Calculated properties

Sn2N2S (space group P63/mmc) | r2SCAN | volume 15.0 Å^3/atom
Sn3As2 (space group Pn-3m), pressure: 0.5 GPa | PET-OMat-S (machine-learned potential) | volume 31.1 Å^3/atom
CoFe (space group Pm-3m) | PBEsol | near-Fermi-level density of states (DOS, window half-width ≈ 0.2 eV) 0.753 states/eV per atom | avg. Fermi velocity v_F 3.319 10⁵ m/s | spin polarization near the Fermi level -64.69 % | isotropic shear modulus μ (Hill approximation) 99.13 GPa | E_VRH 258.1 GPa | maximum site-projected spin moment 2.682 μ_B; vs measured: ordered moment 2.9 μB (for Fe)
Zn2SSe (space group P3m1), +3% biaxial strain in the (0001) plane | Stillinger-Weber (force field) | strain energy 15.60 meV atom⁻¹ | avg. in-plane stress (+ = tension) 3.843 GPa
RhTe (space group P63mc) | PBEsol | B_0 70 GPa
ScAlN2 (space group P3m1), -1.2% uniaxial strain along [11-20] | PET-OMAD-S (machine-learned potential) | strain energy 1.008 meV atom⁻¹ | uniaxial normal stress (compression negative) -2.215 GPa
La2Al3Pb (space group Pmm2) | PBEsol (remark: without LO-TO splitting) | maximum zone-center phonon frequency (no LO-TO splitting) 400 1/cm
CrBiMoSb3 (space group Pm), uniaxially strained by -1.2% along [100] | PW91 (remark: doubtful) | volume 25.4 Å^3/atom
HfVGe2 (space group R-3m) | PBE | ΔH_f -0.23 eV atom⁻¹
L12 YAl3 (space group Pm-3m) | PET-OMat-S (machine-learned potential) | isotropic shear modulus μ (Hill approximation) 55.31 GPa | E_VRH 132.1 GPa | C11 146.2 GPa | C12 34.69 GPa | C44 55.01 GPa | isotropic Poisson ratio (VRH) 0.194
CdZnV4O8 (space group F-43m) | PBE | calculated bandgap 0.00 eV
BAlN2 (space group P-4m2), (001) plane strained biaxially by -1% | PBEsol (remark: doubtful) | harmonic mean of the directional hole effective masses 0.715 m0
Ta2NbWAl12 (space group Pmmm) | PET-MAD-S 1.6 (machine-learned potential) | ΔH_f -0.36 eV atom⁻¹
cubic BaSnO3 (space group Pm-3m), on the lattice of PbSnO3 | PBE | B_0 161 GPa; vs measured: BaSnO3 (cubic perovskite, Pm-3m): bulk modulus 176 GPa (powder, 300 K, high-pressure synchrotron x-ray diffraction)
WNbTe4 (space group P21/m) | optB88-vdW | ΔH_f -0.19 eV atom⁻¹
Lu2Mn2BiO7 (space group Cmc21) | PBE+U | maximum site-projected spin moment 4.280 μ_B
BaSrHf2O6 (space group P4/mmm), uniaxially strained by -2% along [001] | PBE (remark: doubtful) | harmonic mean of the directional hole effective masses 1.211 m0
SiZr2TiO8 (space group P-4m2) | r2SCAN | electron band mass 0.46 m0
Pd3Ni3Mn2N2 (space group P4mm), uniaxially strained by -1.6% along [001] | PBE | strain averaged over the two transverse directions 0.526 %
ZrSiN2O (space group Cc) | PBE | volume 15.7 Å^3/atom
InSbSeTe2, two-dimensional crystal, at the lattice parameters of BiSbSeTe2 | HSEsol (remark: doubtful) | VBM depth below vacuum 5.98 eV
PdNi (space group P-6m2) | r2SCAN | calculated bandgap 0.00 eV
Mo2WO9 (space group P-3m1), pressure: 2.5 GPa | HSE06 | calculated minimum direct energy gap 1.306 eV
ZrMoN2 (space group P-3m1) | RPBE | ΔH_f -0.88 eV atom⁻¹